When La2Ti2O7 (P21) is measured, the volume is 12.65 Å³/atom (diffraction). Within PBE, pyrochlore La2Ti2O7 in Fd-3m is found to have a volume per atom of 13 Å³ per atom.
CdAs2O6 in P-31m (+3% biaxial strain in the (0001) plane) was studied in r2SCAN, where its computed bandgap energy equals 2.2 eV.
Within WC, Zr2TaC3 in I4/mmm, no. 139 (remark: doubtful: it includes the strain energy of another functional's geometry) is found to have a formation energy per atom of -0.9 eV atom⁻¹.
A free-standing 2D crystal of GaN was studied in PET-OMat-S (machine-learned potential), where its average two-dimensional elastic modulus E2D equals 104.6 N/m.
ordered Hf0.25Ti0.75O2 in Cm, no. 8 ((001)-plane biaxial strain: -2.4%) was studied in GFN1-xTB (tight binding), where its volume per atom equals 11 Å³ per atom.
RuNiCoAl2 in I4mm was studied in MACE-MPA-0 (machine-learned potential) (remark: without LO-TO splitting), where its highest phonon wavenumber at q = 0 (without LO–TO splitting) equals 343 cm-1.
MnCd3Te4 in Pmm2, no. 25 ((001)-plane biaxial strain: +1.5%) was studied in r2SCAN, where its d_max from Te to its first coordination shell equals 2.852 Å and its εzz (z normal to the (001) plane) equals -2.076 %.
Within MS2, ordered In0.75Al0.25P0.25As0.75 in P3m1, no. 156 is found to have a computed lowest direct band-gap energy E_dir of 0.660 eV.
Measurements on FeNi (P4/mmm) find a volume of 11.49 Å³/atom (diffraction). Within PBEsol, L10 FeNi is found to have a volume per atom of 11 Å³ per atom.
Within PBE, kesterite-type SnZnCu2S4 (shear strain of +1.12% between the [100] and [001] directions) is found to have a mean nearest-neighbour distance of 2.344 Å, a minimum first-shell coordination distance d_min of Sn of 2.467 Å and a d_max from Sn to its first coordination shell of 2.473 Å.
Within r2SCAN, a free-standing 2D crystal of BiSbTe3 is found to have an ionization potential of 5.4 eV.
Within PET-OMAD-S (machine-learned potential), wurtzite BN ((0001)-plane biaxial strain: +1.5%) is found to have an E_strained − E_unstrained of 8.268 meV atom⁻¹ and a ⟨σ∥⟩ (tension positive) of 14.48 GPa.